According to GFN1-xTB (tight binding), a freestanding sheet of NbMoS4 (uniaxially strained in-plane by +2%, normal to a shortest lattice vector) has a D(E) averaged from about 0.2 eV below to about 0.2 eV above EF of 0.872 states/eV per atom, a strain energy of 2.683 meV/atom and a uniaxial stress (tension positive) of 1.258 N/m.
According to LAK, Ni4PtGe3 [#6] has a D(E) averaged from about 0.2 eV below to about 0.2 eV above EF of 0.468 states/eV per atom.
According to PBEsol, ordered Ir2Ge0.5Si0.5 [#166] has a D(E) averaged from about 0.2 eV below to about 0.2 eV above EF of 0.872 states/eV per atom.
According to PBEsol, VTaO4 [Cmmm] (at 15 GPa) has a D(E) averaged from about 0.2 eV below to about 0.2 eV above EF of 0.549 states/eV per atom and a spin polarization near the Fermi level of 85.98 %.
According to WC, AgCuNiIn [#216] has a D(E) averaged from about 0.2 eV below to about 0.2 eV above EF of 0.454 states/eV per atom and a mean carrier speed at the Fermi energy of 7.951 10⁵ m/s.
At the PBEsol level, HfCo [#221] (with the lattice vectors of TiCo) shows a D(E) averaged from about 0.2 eV below to about 0.2 eV above EF of 0.939 states/eV per atom and a largest on-site spin moment of 0.000 μB.
At the PBEsol level, 1T-TiSe2 [P-3m1] (+0.8% biaxial strain in the (0001) plane) shows a D(E) averaged from about 0.2 eV below to about 0.2 eV above EF of 0.309 states/eV per atom and a mean carrier speed at the Fermi energy of 3.781 10⁵ m/s.
At the LDA level, CdSc2PbO6 [#187] shows a D(E) averaged from about 0.2 eV below to about 0.2 eV above EF of 0.107 states/eV per atom.
According to PBEsol+SOC, L12 Pt3Zn [Pm-3m] has a D(E) averaged from about 0.2 eV below to about 0.2 eV above EF of 0.911 states/eV per atom and a mean carrier speed at the Fermi energy of 3.622 10⁵ m/s.
At the WC level, Pb3Ge2Si [#156] (under 1.5 GPa) shows a D(E) averaged from about 0.2 eV below to about 0.2 eV above EF of 0.148 states/eV per atom.
According to PBEsol, TiNbCo6 [#123] has a D(E) averaged from about 0.2 eV below to about 0.2 eV above EF of 1.127 states/eV per atom.
According to PBE+D3(BJ), Zr2Pd3AlCl2 [I-4m2] (at 1.5 GPa) has a D(E) averaged from about 0.2 eV below to about 0.2 eV above EF of 0.535 states/eV per atom.
According to PBEsol, SiWSe5 [#107] has a D(E) averaged from about 0.2 eV below to about 0.2 eV above EF of 0.399 states/eV per atom.
At the WC level, Hf3Co3GeSi2 [#189] shows a D(E) averaged from about 0.2 eV below to about 0.2 eV above EF of 0.674 states/eV per atom, a spin polarization near the Fermi level of 0.71 % and a largest on-site spin moment of 0.151 μB.
According to PBE, lanthanum ferrite [#221] (with the lattice vectors of LaAlO3) has a D(E) averaged from about 0.2 eV below to about 0.2 eV above EF of 0.487 states/eV per atom, a spin polarization near the Fermi level of -63.64 % and a largest on-site spin moment of 2.448 μB. When unstrained LaFeO3 (orthorhombic perovskite, Pnma) is measured, the ordered moment is 4.6 μB (for Fe).
At the GFN1-xTB (tight binding) level, silicon carbide [#187] shows a D(E) averaged from about 0.2 eV below to about 0.2 eV above EF of 0.401 states/eV per atom, a mean carrier speed at the Fermi energy of 5.728 10⁵ m/s and an energy per atom referenced to form 1 in space group P63mc of 1350 meV/atom.